DFT results

## Al(OH)3 [Cc]
r2SCAN+D4 results
heat of formation: -1.89 eV per atom
lab value: Al(OH)3 (amorphous): formation enthalpy = -305 kcal/mol, or -1.89 eV/atom (298 K)

## MoSBr [F-43m], start: r²SCAN
G₀W₀@r2SCAN results
minimum direct band gap Eg (G0W0 on r2SCAN): 1.76 eV
smallest vertical gap minus band gap by single-shot GW on r2SCAN orbitals: 0.00 eV

## LuMnSn [P4/nmm]
r2SCAN meta-GGA results
heat of formation: -0.48 eV per atom

## β-ThSi2
r2SCAN meta-GGA results
B0: 114 GPa

## K2SeO3 [P63]
DFT (PBE) results
calculated band gap: 4.65 eV

## TlBSe2 [C2/m]
DFT (PBE) results
average volume per atom: 25.8 Å³/atom

## FeF3 [P6322]
HSE06 hybrid DFT results
average volume per atom: 12.0 Å³/atom
lab value: FeF3 (R-3c): volume = 12.98 Å³/atom (diffraction)

## U2O3Cl4 [C2/m]
r2SCAN+rVV10 results
shear modulus G: 19 GPa
elastic modulus: 49 GPa

## V4SiB4 [Immm]
DFT (PBE) results
heat of formation: -0.69 eV per atom

## Lu2ZrO5 [Cmcm]
r2SCAN meta-GGA results
heat of formation: -3.79 eV per atom

## Pa3Ge [Pm-3m]
r2SCAN meta-GGA results
heat of formation: -0.32 eV per atom

## KPdCrF6 [P4/nmm]
r2SCAN+U results
heat of formation: -2.52 eV per atom